[evGW@r²SCAN] BiBrS in P2_1/m, no. 11, +1.6% equibiaxial strain in (100), other strain components zero: calculated lowest direct band-gap energy E_dir = 3.181 eV [lab value: BiBrS (Pnma): smallest direct gap = 2.25 eV (nanostructure, optical absorption)]
[hybrid DFT (HSE06)] Mg6O3SSe2 in P1, no. 1, at a pressure of 6 GPa: calculated lowest direct band-gap energy E_dir = 4.081 eV
[rev-vdW-DF2] NbS2F2 in P-1, at 1 GPa: calculated lowest direct band-gap energy E_dir = 1.522 eV
[hybrid DFT (HSE06)] Br3ClKOV in P1, no. 1: calculated lowest direct band-gap energy E_dir = 2.068 eV
[optB88-vdW] TiGeO4 in I-4m2, -3.6% biaxial strain in the (110) plane (remark: doubtful: the cell isn't fully relaxed): calculated lowest direct band-gap energy E_dir = 2.495 eV
[DFT (LDA)] Mg2AlNbO6 (magnesium aluminum niobium oxide) in R3, no. 146: calculated lowest direct band-gap energy E_dir = 3.877 eV
[DFT (LDA)] PbZnSSe in P63mc, at 1 GPa: calculated lowest direct band-gap energy E_dir = 1.228 eV
[GW (G0W0@PBE)] rhombohedral CdO3Sn, +0.75% [11-20] uniaxial strain: calculated lowest direct band-gap energy E_dir = 2.377 eV [lab value: unstrained CdO3Sn (ilmenite, R-3): band gap = 3.07 eV]
[evGW@r²SCAN] ordered In0.4Al0.6N in R3m, no. 160, at a pressure of 5 GPa: calculated lowest direct band-gap energy E_dir = 2.456 eV
[HISS] InGaN2 in R3m: calculated lowest direct band-gap energy E_dir = 2.026 eV [lab value: In0.5Ga0.5N (alloy, wurtzite, P63mc): band gap = 1.75 eV (film, 295 K, optical absorption)]
[r²SCAN+D3(BJ)] BiP4Sb3Te4 in P1, no. 1: calculated lowest direct band-gap energy E_dir = 0.684 eV
[AM05] Al4GeHfO10 in Amm2, no. 38: calculated lowest direct band-gap energy E_dir = 4.199 eV
[hybrid DFT (HSE06)] BeZnS2 (beryllium zinc sulfide) in R3m, no. 160, +1.6% equibiaxial strain in (0001), other strain components zero: calculated lowest direct band-gap energy E_dir = 4.391 eV
[DD-r²SCANH] SiSe2 in C2221: calculated lowest direct band-gap energy E_dir = 3.304 eV
[HSE06+D3(BJ)] Al2Se5 (aluminum selenide) in C2/m, no. 12, -2% [010] uniaxial strain (remark: doubtful: the k-points may have missed a band edge, or a crossing of bands): calculated lowest direct band-gap energy E_dir = 2.500 eV
[ωB97X] ordered Sn0.25Si0.375Ge0.375 in Pm, no. 6, +2% axial strain along [001] at fixed cross-section: calculated lowest direct band-gap energy E_dir = 4.835 eV
[r²SCAN+D3(BJ)] AlPS4 in I222: calculated lowest direct band-gap energy E_dir = 3.049 eV
[HISS] ScYN2 (scandium yttrium nitride) in Pmm2, no. 25: calculated lowest direct band-gap energy E_dir = 1.508 eV
[hybrid DFT (HSE06)] Al4N3P in P-43m, no. 215, +2.25% equibiaxial strain in (001), other strain components zero: calculated lowest direct band-gap energy E_dir = 0.698 eV
[hybrid DFT (HSE06)] Au2Ga2S3Se in C2, on the lattice of Ag2Ga2S3Se: calculated lowest direct band-gap energy E_dir = 2.123 eV
[hybrid DFT (HSE06)] tetragonal SiS2 in I-42d, +0.8% biaxial strain in the (001) plane: calculated lowest direct band-gap energy E_dir = 4.391 eV
[hybrid DFT (HSE06)] K3HCl2 in P-3m1: calculated lowest direct band-gap energy E_dir = 5.296 eV
[HSE03] Cd6S5Se in P-3m1, no. 164: calculated lowest direct band-gap energy E_dir = 0.848 eV
[rVV10] F in I4/m, no. 87: calculated lowest direct band-gap energy E_dir = 2.754 eV
[r²SCAN50] Ag2ZnPbS4 (silver zinc lead sulfide) in I-4, no. 82, -1.5% equibiaxial strain in (001), other strain components zero: calculated lowest direct band-gap energy E_dir = 3.093 eV
[HSE06+D3] Au2C2N2OS in Pm, no. 6: calculated lowest direct band-gap energy E_dir = 3.320 eV
[hybrid DFT (HSE06)] ZrO2 in Pbca, on the lattice of SnO2: calculated lowest direct band-gap energy E_dir = 5.593 eV [lab value: unstrained ZrO2 (monoclinic, P21/c): smallest direct gap = 5.3 eV (electron energy loss spectroscopy)]
[HSE06+D3(BJ)] BiSb3S4Te2 in Cm, -1% uniaxial strain along [010]: calculated lowest direct band-gap energy E_dir = 0.942 eV
[LDA+U+SOC] Li4AuBr5 (lithium gold bromide) in R3m, no. 160: calculated lowest direct band-gap energy E_dir = 1.039 eV
[HISS+SOC] NaAg4Cl5 (sodium silver chloride) in I4/mmm, no. 139, -0.75% [001] uniaxial strain: calculated lowest direct band-gap energy E_dir = 4.635 eV, total energy per atom referenced to zero strain = 0.148 meV atom⁻¹, longitudinal stress in uniaxial tension (+) or compression (−) = -0.294 GPa
[DFT-PBEsol] As2CdP2PbSr4 in Pm, no. 6: calculated lowest direct band-gap energy E_dir = 0.745 eV
[evGW0@PBEsol] Ag2HgSiS3Se in Cm: calculated lowest direct band-gap energy E_dir = 1.296 eV